When MgHfN₂ (space group I4₁/amd, tetragonal) is calculated with WC, the average volume per atom is 11 Å³ per atom.
We ran LAK on zinc-blende CdSe and found that its average volume per atom is 30 Å³ per atom. Measurements on CdSe (P63mc) find a volume of 28.05 Å³/atom (diffraction).
When MgLa2Y (space group P4mm) (-1.6% biaxial strain in the (001) plane) is calculated with DFT (LDA), the average volume per atom is 29 Å³ per atom.
When Nb2W3Mo4 (space group P-3m1) (+0.5% biaxial strain in the (0001) plane) is calculated with hybrid DFT (HSE06), the average volume per atom is 16 Å³ per atom.
When CsAu₂F₃ (space group Immm, orthorhombic) is calculated with PET-MAD-S 1.6 (machine-learned potential), the average volume per atom is 20 Å³ per atom.
We ran DFT (LDA) on ZrNb5 (space group Cmmm) and found that its average volume per atom is 18 Å³ per atom.
When ordered GaP₀.₂₅As₀.₇₅ (space group Amm2, orthorhombic) is calculated with GFN1-xTB (tight binding), the average volume per atom is 24 Å³ per atom.
When InGa₄P₂Sb₃ (space group R3m, rhombohedral) (at 1 GPa) is calculated with hybrid DFT (HSE06), the average volume per atom is 26 Å³ per atom.